DFT results

LuVBiO (Pmma)
functional: r²SCAN
volume per atom: 21.0 Å³/atom

C4H10N4S2 (P-1), under an applied pressure of 4 GPa
functional: r2SCAN+D3(BJ)-ATM
volume per atom: 8.3 Å³/atom

Y4BiS3 (I4/mmm)
functional: GGA-PBEsol
volume per atom: 23.1 Å³/atom

Al4BN4P (R3m), at 1 GPa
functional: r²SCAN
volume per atom: 10.9 Å³/atom

Ga2TeSe (P3m1)
functional: HSE06+D3
volume per atom: 27.8 Å³/atom

AgCuHgGeTe4 (I-4), uniaxially strained by +0.8% along [110]
functional: GGA-PBEsol
volume per atom: 29.6 Å³/atom

Ga4P3As (R3m)
functional: GFN1-xTB (tight binding)
volume per atom: 22.8 Å³/atom

Zn2InP2 (I4/mmm)
functional: r2SCAN+SOC
volume per atom: 19.7 Å³/atom

Ca3Mg3In2Ga (P-62m)
functional: PET-OMAD-S (machine-learned potential)
volume per atom: 25.5 Å³/atom

HfZr3Sb2P2 (P3m1)
functional: PET-OMAD-S (machine-learned potential)
volume per atom: 20.5 Å³/atom

Sr4NbSb3O14 (Cm), biaxially strained by +1% in the (001) plane
functional: SevenNet-l3i5 (machine-learned potential)
volume per atom: 14.8 Å³/atom

BeZnSn2As4 (I-4)
functional: GGA-PBEsol
volume per atom: 23.4 Å³/atom

AgAuO2 (Cmcm)
functional: MACE-MPA-0 (machine-learned potential)
volume per atom: 15.9 Å³/atom

Ag5F4I (I4/m), biaxially strained by +0.75% in the (001) plane
functional: r²SCAN
volume per atom: 17.3 Å³/atom

NaLiAgF6 (P-31c)
functional: SevenNet-l3i5 (machine-learned potential)
volume per atom: 13.8 Å³/atom

Cd3Zn2STe4 (Cm), under an applied pressure of 2 GPa
functional: HSE
volume per atom: 29.3 Å³/atom

MgZn3SeTe3 (P3m1)
functional: HSE
volume per atom: 28.6 Å³/atom

Cs2CrClBr5 (I4mm), biaxially strained by +1.2% in the (001) plane
functional: SOGGA
volume per atom: 31.4 Å³/atom

Pd5InSb (P4/mmm)
functional: r²SCAN
volume per atom: 17.3 Å³/atom

Nb4Ru5Pt (C2/m)
functional: BEEF-vdW
volume per atom: 15.8 Å³/atom

VPtGe (P21/m)
functional: DFT-LDA
volume per atom: 14.0 Å³/atom

B5P2AsSb2 (P1), 67% unlike-species pairs, P1 ordering
functional: MACE-MPA-0 (machine-learned potential)
volume per atom: 14.7 Å³/atom

In2Te3 (Cmc21), +0.5% biaxial strain in the (001) plane
functional: BEEF-vdW
volume per atom: 37.5 Å³/atom
observed: unstrained In2Te3 (F-43m): volume 35.18 Å³/atom (diffraction)

orthorhombic PdSi
functional: PET-OMat-S (machine-learned potential)
volume per atom: 15.1 Å³/atom
observed: volume 14.65 Å³/atom (diffraction)

MoNi7 (P-6m2), biaxially strained by +1% in the (0001) plane
functional: HSE12s
volume per atom: 11.0 Å³/atom

NiAs-type NbS (P63/mmc), uniaxially strained by -1.5% along [11-20]
functional: MACE-MPA-0 (machine-learned potential)
volume per atom: 15.7 Å³/atom
observed: unstrained NbS (P63/mmc): volume 15.42 Å³/atom (diffraction)

thiourea (CH4N2S) (Pnma), under an applied pressure of 8 GPa
functional: r2SCAN+D4
volume per atom: 8.0 Å³/atom
observed: CH4N2S (Pnma) at ambient pressure: volume 11.27 Å³/atom (diffraction)

Rh8Ge (I4/mmm), biaxially strained by -3% in the (110) plane
functional: GGA-PBEsol
volume per atom: 13.3 Å³/atom

IrCoAl2 (P4/mmm), biaxially strained by +3% in the (001) plane
functional: r²SCAN
volume per atom: 12.9 Å³/atom

Cu2ZnGeS2Te2 (C2), +1.2% biaxial strain in the (001) plane
functional: GGA-PBEsol
volume per atom: 22.3 Å³/atom

RuPtPdNi5 (P4/mmm)
functional: TM
volume per atom: 12.0 Å³/atom

Mg7Se5Te2 (R3m)
functional: GGA-PBEsol
volume per atom: 28.1 Å³/atom